compound & space group & case & method & atomic volume [Å3/atom] & measured \\
\hline
KHI$_2$ & I4/mcm, no. 140 & - & rSCAN & 35.0 & - \\
Zn3Y6Al2In & Immm & - & PBEsol & 22.9 & - \\
IrIn$_2$ & I4/mcm, no. 140 & - & HSE06 & 20.2 & - \\
NbWSiC$_3$ & P3m1, no. 156 & - & HSE06 & 12.3 & - \\
Sr2CuIrIn4 & Amm2 & - & HSEsol & 23.4 & - \\
BaCuP & P-6m2 & - & PET-OMAD-S (machine-learned potential) & 22.5 & - \\
WTaS3Se & P3m1 & - & rVV10 & 19.9 & - \\
MgWN$_2$ & P6$_3$mc, no. 186 & - & PBEsol & 10.8 & - \\
TiRh$_5$ & Cmmm, no. 65 & under 10 GPa & vdW-DF3-opt2 & 13.5 & - \\
ZrV$_2$Al$_2$ & P4/mbm, no. 127 & - & r2SCAN+SOC & 16.1 & - \\
NiSe2 & P-3m1 & +1.2% biaxial strain in the (0001) plane & HSE06+D3(BJ) & 16.9 & unstrained NiSe2 (Pa-3): volume 17.65 Å³/atom (diffraction) \\
Sr$_6$Mg$_3$Zn$_2$Cu & Cmmm, no. 65 & - & r²SCAN & 32.4 & - \\
Hf$_3$TiRh$_2$ & P4mm, no. 99 & - & r²SCAN & 17.7 & - \\
Sc$_2$Si$_3$ & Imm2, no. 44 & - & HSE06 & 18.0 & - \\
Ag$_2$Cu & P4/nmm, no. 129 & - & PBEsol & 14.9 & - \\
Si$_2$Te & Cmcm, no. 63 & - & optB88-vdW & 26.3 & - \\
Ra2SrSeS2 & C2/c & - & PET-MAD-S 1.6+D3(BJ) (machine-learned potential) & 33.8 & - \\
BiAlF$_6$ & R$\bar{3}$, no. 148 & under 4 GPa & vdW-DF3-opt2 & 12.4 & - \\
BeZn3SeTe2S & Pmm2 & - & PBEsol & 22.7 & - \\
4H-gold & P6$_3$/mmc, no. 194 & - & HSE06 & 17.6 & Au (Fm-3m): volume 16.96 Å³/atom (diffraction) \\
ZrAuCu & I4mm, no. 107 & - & SevenNet-0 (machine-learned potential) & 17.3 & - \\
Rb$_2$Sn$_2$PSb & P3m1, no. 156 & - & PBEsol & 34.2 & - \\
silicon(IV) sulfide (SiS$_2$) & P6$_3$22, no. 182 & - & N12 & 27.3 & SiS2 (I-42d): volume 21.34 Å³/atom (diffraction) \\
AlGaSe$_5$ & I$\bar{4}$, no. 82 & under 1.5 GPa & PBEsol & 22.6 & - \\